First-principles data

Formula	Space group	System	Functional	Remark	Result	observed
MgSO4·H2O	C2/c	-	r²SCAN+rVV10	-	V/N 10 A^3/atom	volume 9.88 Å³/atom (diffraction)
Sc4V2O9	P-3c1	(01-12) surface	r²SCAN+U	with the H2O split	E_ad of H2O on a metal(loid) cation -1.48 eV; ΔΔE_ads(CO − H2O) at a metal/metalloid ion site 0.60 eV	-
Sb5TeY6 (10-1)	C2/m	-	r²SCAN+rVV10	-	E_vac − E_F 3.7 eV	-
cation-ordered wurtzite N4WZn3	-	-	r²SCAN+rVV10	-	magnetic moment 0.0 μB per atom	-